First-principles data

| Compound | Space group | Case | Method | Average volume per atom [Å³ per atom] | experiment |
|---|---|---|---|---|---|
| hexagonal Ga1 In1 S3 | P6_1 | under an applied pressure of 4.5 GPa | PET-OMAD-S (machine-learned potential) | 20.7 | - |
| orthorhombic Lu2 S1 Se2 | Immm | +1% [001] uniaxial strain | SevenNet-0 (machine-learned potential) | 26.5 | - |
| cubic xenon | Fm-3m | - | r²SCAN+D3(BJ) | 61.2 | - |
| orthorhombic Ge4 Ni1 Ti1 | F222 | - | MACE-MPA-0 (machine-learned potential) | 15.9 | - |
| tetragonal Co1 Cu6 Pt1 | P4/mmm | ε_biax = +0.8% in the (001) plane | EAM (force field) | 11.7 | - |
| hexagonal Al3 Hf2 Ru1 | P6_3/mmc | +1.2% [11-20] uniaxial strain | r²SCAN | 16.8 | - |
| tetragonal Co1 Ir2 Zr1 | P4/mmm | ε_biax = -2.4% in the (100) plane | mBEEF | 13.8 | - |
| Y3C2 | R-3m | - | r²SCAN | 21.5 | - |
| orthorhombic Cu2 Mg1 O3 | Pmmn | - | PBEsol | 9.9 | volume 9.94 Å³/atom (diffraction) |
| C2Cl16Si6 | P-1 | - | r²SCAN+rVV10 | 24.2 | - |
| trigonal C1 Gd2 N2 O2 | P-3m1 | ε_biax = -0.8% in the (0001) plane | PBEsol | 14.1 | - |
| monoclinic Ca1 O8 V3 | C2/m | - | SevenNet-0 (machine-learned potential) | 14.0 | - |